Simulation summary

Crystal	Symmetry	Case	measured	Functional	Remark	Result
CSiO4	Cmmm	-	-	revPBE	-	CBM effective mass 0.47 mₑ
GdBa	Pm-3m	-2% (001) biaxial strain	-	PBE	-	total magnetic moment per atom 3.89 Bohr magnetons per atom
wurtzite AlN	-	at 3 GPa	AlN (P63mc) at ambient pressure: volume = 10.43 Å³/atom (diffraction)	CHGNet 0.3.0 (machine-learned potential)	-	volume per atom 10.5 A^3/atom
TiSnPb2O6	Pmm2	-	-	r2SCAN	-	min. optical phonon freq. at Γ (imag. as negative) -36.65 cm⁻¹
spinel CdY2S4	-	at 1 GPa	-	r2SCAN	without LO-TO splitting	top zone-centre optical mode 342 cm⁻¹
GaYN2	R-3m	-	-	rev-vdW-DF2	-	volume per atom 12.2 A^3/atom
AlGaInAs3	Cm	-	-	r2SCAN	-	directionally averaged hole effective mass (harmonic mean) 0.155 mₑ
Fe2LiNaF6	Amm2	+1% axial strain along [100] at fixed cross-section	-	PBEsol+U	-	maximum atom-resolved spin moment 3.756 μ_B
GaCuS2	P3m1	-2% (10-10) biaxial strain	-	LDA	-	mean Fermi speed 2.328 10⁵ m/s
ZrSiC2	P3m1	-	-	PBEsol	-	volume per atom 13.2 A^3/atom
Sn2GeSiO8	Cmm2	-	-	PBE	-	directionally averaged hole effective mass (harmonic mean) 1.581 mₑ
CuNi	Pm-3m	-	-	WC	-	volume per atom 10.9 A^3/atom
Te3MoO12	P4/m	-	-	PBEsol	-	volume per atom 13.0 A^3/atom
La2Ti3AuSi4	P-4m2	on the lattice of La2Mn3AuSi4	-	PBE	-	near-Fermi-level density of states (DOS, window half-width ≈ 0.2 eV) 0.797 states/eV per atom
FePd	P63/mmc	-	-	EAM (force field)	-	c44 36.25 GPa
ScTl3C3	P63/mmc	-	-	PET-OMat-S (machine-learned potential)	-	volume per atom 17.4 A^3/atom